First-principles data

Q: What does PBEsol give for RuIr in No. 166?
A: The formation energy is -0.01 eV per atom.

In the lab, SiO2 (phase not stated) shows an electron affinity of 0.9 eV.
Q: What does r2SCAN give for the alpha-quartz SiO₂(0001) surface (film 18.4 angstroms in thickness)?
A: The electron affinity χ is 4.56 eV.

Task: estimate the SevenNet-l3i5 (machine-learned potential) result for the ScInGa₂O₆(101̄0) surface in No. 164 (film 5.7 angstroms in thickness).
Answer: surface energy γ 0.77 J/m^2

Task: estimate the PBE+D3(BJ) result for a sheet of BiSbTe3 in R3m (2 layers).
Answer: cleaving energy 0.47 J/m^2

Q: What does PBE give for the HfTi₅N₆(100) surface in No. 12 (film 4.5 angstroms in thickness) (remark: doubtful: it includes the strain energy of another functional's geometry)?
A: The surface energy γ is 2.96 J/m^2.

Task: estimate the WC result for Be₃Y₂As₄ in No. 187.
Answer: G_VRH 33.77 GPa, E_Hill 87.54 GPa, single-crystal elastic constant C11 141.0 GPa, single-crystal elastic constant C12 64.68 GPa, single-crystal elastic constant C13 32.10 GPa and single-crystal elastic constant C33 115.3 GPa

Task: estimate the PET-OMat-S (machine-learned potential) result for the HfCo₂Si(110) surface in No. 123 (film 7.9 angstroms in thickness).
Answer: surface energy γ 1.37 J/m^2

Task: estimate the LDA result for the (11-20) surface of In4AlP5 in R3m (6.1 Å film).
Answer: electron affinity χ 4.95 eV

Q: What does vdW-DF-cx give for the (010) surface of WMoC in P21212 (10.5 Å film)?
A: The E_vac − EF is 3.43 eV.

Task: estimate the rSCAN result for the MgZnO₂(112̄0) surface in No. 156 (film 9.8 angstroms in thickness).
Answer: electron affinity χ 3.46 eV

Q: What does PW91 give for AlGaBP₃ in No. 6 (remark: doubtful: it includes the strain energy of another functional's geometry)?
A: The formation energy is -0.31 eV per atom.

Measurements on bulk FeB4 (Pnnm) find a band gap of 0 eV (a metal, no gap).
Q: What does r2SCAN give for the (001) surface of FeB4 in Pnnm (4.5 Å film) (remark: doubtful)?
A: The calculated band gap is 0.00 eV.

Task: estimate the LDA result for a neutral Ge vacancy (site 5 of 6) in SnSi5Ge6 in P3m1 (48-atom cell) (remark: doubtful: the moment doesn't fit the electron count, so bands are partly filled on this k-mesh).
Answer: net μ_spin per cell 1.526 μ_B and largest local spin magnetic moment μ_spin 0.134 μ_B

When bulk ZnS (6H, P63mc) is measured, the band gap is 3.84 eV.
Task: estimate the PBEsol result for the 6H-ZnS(101̄0) surface (film 4.4 angstroms in thickness).
Answer: calculated band gap 0.75 eV

Q: What does SCAN give for S_N (next to 3 Hf and 3 Zr) in Hf₂Zr₂CN₃ in No. 160 (1 out of 12) (remark: doubtful: it includes the strain energy of another functional's geometry)?
A: The ΔE_sub is 2.64 eV.

Q: What does PBEsol give for Ca₃Au in No. 62?
A: The formation energy is -0.47 eV per atom.